DFT results

When HfN2Pt3Zr4 (Fmmm, no. 69) is calculated with r2SCAN (remark: without LO-TO splitting), the highest optical phonon frequency at Γ is 755 cm⁻¹.
We ran HSE06 on BaPb3SSe5Sr2 (P1, no. 1) and found that its Se–neighbour distance averaged over the 6 closest atoms is 3.141 Å.
We ran LDA on B2 LiPd (+3% equibiaxial strain in (111)) and found that its lowest ω_opt(Γ) (< 0 if imaginary) is 363.6 cm⁻¹.
We ran MACE-MPA-0+D3(BJ) (machine-learned potential) on ordered CdSn0.5Ge0.5P2 (I-4, no. 82) and found that its Hill shear modulus is 22.40 GPa, its Hill-averaged Young's modulus is 61.08 GPa, its elastic stiffness c11 is 98.25 GPa, its elastic stiffness c12 is 68.98 GPa, its elastic stiffness c13 is 64.08 GPa and its elastic stiffness c33 is 84.55 GPa.
We ran HSE06 on galena (PbS) (Fm-3m, no. 225) and found that its calculated bandgap energy is 0.86 eV. When PbS (Fm-3m) is measured, the band gap is 0.41 eV (bulk).
When vacancy-ordered double perovskite Br6Rb2Ti is calculated with MS1, the volume is 34.5 A^3/atom.
We ran SevenNet-l3i5 (machine-learned potential) on Sc4Au3 (R-3m) and found that its Hill shear modulus is 21.00 GPa, its Hill-averaged Young's modulus is 58.08 GPa, its elastic stiffness c11 is 113.6 GPa, its elastic stiffness c12 is 75.52 GPa, its elastic stiffness c13 is 67.10 GPa and its elastic stiffness c33 is 101.4 GPa.
When AuGa2La (R-3m, no. 166) (+3% equibiaxial strain in (0001)) is calculated with PET-MAD-S 1.6 (machine-learned potential), the lowest ω_opt(Γ) (< 0 if imaginary) is 70.26 cm⁻¹.
When ordered CsBa0.25Sr0.75Bi (I-42m, no. 121) (+1.6% equibiaxial strain in (001)) is calculated with r2SCAN, the strain energy is 1.715 meV atom⁻¹ and the ⟨σ_∥⟩ (tension positive) is 0.324 GPa.
We ran WC on Pt5Sr (P6/mmm, no. 191) (-1.2% equibiaxial strain in (10-10)) and found that its volume is 18.2 A^3/atom. When unstrained Pt5Sr (P6/mmm) is measured, the volume is 18.35 Å³/atom (diffraction).
We ran PBEsol on Mg3STe2 (Cc, no. 9) (+0.75% equibiaxial strain in (001)) (remark: without LO-TO splitting) and found that its highest optical phonon frequency at Γ is 313 cm⁻¹.
We ran r²SCAN+rVV10 on CaPt2Y (Amm2, no. 38) (remark: doubtful: it includes the strain energy of another functional's geometry) and found that its enthalpy of formation is -1.14 eV per atom.
We ran DD-PBE0+SOC on AlBGa4N6 (R3, no. 146) (at 2 gigapascals) and found that its calculated bandgap energy is 4.43 eV.
We ran MACE-MPA-0 (machine-learned potential) on O5Pr2S2Zr2 (I4/mmm, no. 139) and found that its Hill shear modulus is 41.70 GPa, its Hill-averaged Young's modulus is 112.3 GPa, its elastic stiffness c11 is 204.2 GPa, its elastic stiffness c12 is 81.66 GPa, its elastic stiffness c13 is 93.45 GPa and its elastic stiffness c33 is 155.5 GPa.
We ran HSE06+D3 on 1T-PtS2 (P-3m1) and found that its volume is 18.5 A^3/atom. As measured, PtS2 (P-3m1) has a volume of 18.26 Å³/atom (diffraction).
We ran HSE06 on NaLiBe2Bi2 (P-3m1) and found that its calculated bandgap energy is 0.77 eV.